First-principles data

[r²SCAN+U] TiV2O4(OH)2 (Pnma): theoretical energy gap = 1.4 eV
[r²SCAN+rVV10] Y12Bi3PdSe8 (C2/m, no. 12): shear modulus G = 44 GPa, Young's modulus E = 110 GPa
[r²SCAN] Hf7O8N4 (P-1): mass density = 10.46 g cm⁻³, energy above the convex hull of competing phases = 58 meV/atom, cohesive energy per atom = 7.61 eV per atom
[r²SCAN] Ni5B3 (I4/mcm, no. 140), (102) facet, nonmagnetic calculation: work function Φ = 5.1 eV
[r²SCAN] LuNi3 (P-4m2, no. 115): mean atomic volume = 14 Å³ per atom
[r²SCAN] Hf2In2N (P-3m1, no. 164), (0001) facet: surface energy = 0.5 J/m²
[r²SCAN+rVV10] Sr2XeF8 (P4/mnc): theoretical minimum direct energy gap = 1.27 eV
[HSE06] K4Na14Ba9O18 (C2/m, no. 12): theoretical energy gap = 4.0 eV
[r²SCAN] KSr15Ir8Ta8O48 (R3, no. 146), neutral missing O atom: total magnetic moment difference (cell with one vacancy minus perfect cell) = 0.86 μB
[HSE06] ordered Hf0.5Zr0.5I4 (C2, no. 5): theoretical minimum direct energy gap = 2.83 eV, bandgap calculated with spin–orbit coupling (SOC) = 2.54 eV
[r²SCAN] Sb4Si3O12 (I-43d, no. 220): E_form = -2.2 eV per atom
[r²SCAN] CeHf6O9N3 (P1): E_form = -3.2 eV per atom
[r²SCAN+U] CuBe4AlO6 (R-3m): mean atomic volume = 8 Å³ per atom
[r²SCAN] Sr2GdOsO6 (C2/m, no. 12): mean atomic volume = 14 Å³ per atom
[r²SCAN] KIrSeS (P-3m1): mean atomic volume = 22 Å³ per atom
[r²SCAN+rVV10] TeO2 (I41/a): mean atomic volume = 20 Å³ per atom; vs lab value: TeO2 (P41212): volume 14.66 Å³/atom (diffraction)
[r²SCAN] U3Ni3Bi4 (I-43d, no. 220): magnetization M = 0.0 μB per atom
[a learned potential] Ba2HoGaSe5 (Cmc21), pair: Ga Ho: lowest two-atom swap energy from a machine-learned potential (MLIP-relaxed cells, no DFT relaxation) = 1.40 eV, machine-learned potential energy difference, lowest competing ordering minus the given structure, in cells relaxed by that potential and not by DFT (smallest cells, or any size if clearly below that structure) = 82 meV/atom
[r²SCAN] CaMg4O5 (C2/m, no. 12): bulk elastic modulus = 149 GPa
[r²SCAN+rVV10] Tl2WO4 (P-1, no. 2), (1-10) facet (remark: perhaps lowered by a distortion): surface energy = 0.5 J/m²
[r²SCAN] Ti2TcPd5 (Pmmm, no. 47), (111) facet: work function Φ = 4.3 eV
[GGA-PBEsol] Zr3GeO8 (I-42m): E_form = -3.1 eV per atom
[r²SCAN] Ba6Mg2MnSnMo2O18 (Immm, no. 71): site magnetic moment (max.) = 2.50 μB, magnetization = 0.00 T, magnetic energy difference ΔE = E_other − E_FM (lowest-energy other order) = -2 meV per magnetic atom
[r²SCAN] Ag20Bi3PdF32 (I-42m, no. 121): mass density = 7.12 g cm⁻³, energy above the convex hull of competing phases = 37 meV/atom, cohesive energy per atom = 3.19 eV per atom